DFT results

According to r2SCAN+D3(BJ), TaReSn2S8 [Pmm2] has a volume per atom of 21 Å³/atom. According to PBE+D3(BJ), HfZrSnTe6 [P3m1] has a volume per atom of 30 Å³/atom. At the PBE+D3(BJ) level, Mo2SSe3 [P-3m1] shows a volume per atom of 19 Å³/atom. At the PET-MAD-S 1.6 (machine-learned potential) level, Ru2PS2Br [P2_1] (ε_biax = +0.75% in the (001) plane) shows a volume per atom of 17 Å³/atom. According to DFT (LDA), In6Ga2Se5S3 [Pm] (ε_biax = -2.4% in the (001) plane) has a volume per atom of 26 Å³/atom. At the DFT-PBEsol level, CdZn4Te5 [R3m] shows a volume per atom of 29 Å³/atom. According to rev-vdW-DF2, Ga2B2N3As [Pmm2] has a volume per atom of 14 Å³/atom. According to r2SCAN+rVV10, D022 vanadium trialuminide (ε_biax = +1.2% in the (001) plane) has a volume per atom of 15 Å³/atom. At the PBE+D3(BJ) level, MoReSe4 [P-6m2] shows a volume per atom of 19 Å³/atom. At the PET-MAD-S 1.6 (machine-learned potential) level, cubic potassium tin triiodide (at a pressure of 8 GPa) shows a volume per atom of 36 Å³/atom. At the SevenNet-l3i5 (machine-learned potential) level, Hf3V3Al6C10 [P-3m1] shows a volume per atom of 11 Å³/atom. When unstrained AlN (P63mc) is measured, the volume is 10.43 Å³/atom (diffraction). At the DFT-r2SCAN level, w-aluminium nitride (ε_biax = +3% in the (0001) plane) shows a volume per atom of 11 Å³/atom. According to DFT (LDA), Au2AgSn [P-6m2] (ε_biax = -1% in the (0001) plane) has a volume per atom of 21 Å³/atom. According to DFT-PBEsol, Hf8Al4CN3 [P-3m1] (ε_biax = +1.5% in the (0001) plane) has a volume per atom of 16 Å³/atom. At the DFT-PBEsol level, Mg6SeTe5 [Cmmm] shows a volume per atom of 25 Å³/atom. When WS2 (P63/mmc) is measured, the volume is 17.68 Å³/atom (diffraction). At the r2SCAN+D3(BJ) level, tungstenite (tungsten(IV) sulfide) [P6_3/mmc] shows a volume per atom of 18 Å³/atom. At the r2SCAN+rVV10 level, HfGeTi2Se8 [Pmm2] shows a volume per atom of 24 Å³/atom. According to DFT (LDA), RuIr [Pm-3m] (remark: doubtful) has a volume per atom of 14 Å³/atom. According to MEAM (force field), PdNi2 [P-3m1] has a volume per atom of 12 Å³/atom. Experiment gives unstrained CsHgF3 (Pm-3m) a volume of 19.09 Å³/atom (diffraction). At the DFT-PBEsol level, cubic perovskite CsHgF3 [Pm-3m] (+1.2% biaxial strain in the (001) plane) shows a volume per atom of 19 Å³/atom. In experiments on unstrained Mn2O3 (Ia-3), the volume is 10.43 Å³/atom (diffraction). According to MACE-MPA-0 (machine-learned potential), alpha-manganic oxide [Ia-3] (uniaxially strained by +0.75% along [001]) has a volume per atom of 11 Å³/atom. According to SCAN, Pb3GeSn2 [Imm2] has a volume per atom of 36 Å³/atom. According to DFT-PBEsol, Cu2CoPtAl4 [Cmmm] (ε_biax = -2% in the (100) plane) has a volume per atom of 13 Å³/atom. According to MACE-MPA-0 (machine-learned potential), GaScBN3 [P3m1] has a volume per atom of 11 Å³/atom. According to DFT-PBE, strontium manganese trioxide [P6_3/mmc] (ferromagnetic (0001) planes stacked antiferromagnetically) has a volume per atom of 12 Å³/atom. Experiment gives As2O5 (P212121) a volume of 12.07 Å³/atom (diffraction). According to DFT-PBEsol, arsenic anhydride [Cmmm] has a volume per atom of 11 Å³/atom. In the lab, Si2N2O (Cmc21) shows a volume of 11.76 Å³/atom (diffraction). At the PET-OMat-S (machine-learned potential) level, disilicon dinitride oxide [Cmc2_1] shows a volume per atom of 12 Å³/atom. At the rigid-ion Morse (force field) level, BST 50/50 [R3m] (ε_biax = +1% in the (0001) plane) (remark: doubtful) shows a volume per atom of 13 Å³/atom. According to PET-OMat-S (machine-learned potential), GePbCSn [P3m1] (+3% biaxial strain in the (0001) plane) has a volume per atom of 26 Å³/atom. According to SevenNet-l3i5 (machine-learned potential), Au4GaPb [R3] has a volume per atom of 21 Å³/atom. According to MACE-MPA-0 (machine-learned potential), VNb2TaC4 [R3m] has a volume per atom of 11 Å³/atom. In experiments on unstrained BaNbO3 (Pm-3m), the volume is 13.18 Å³/atom (diffraction). At the DFT-PBE level, cubic perovskite BaNbO3 (ε_biax = -2% in the (001) plane) shows a volume per atom of 14 Å³/atom.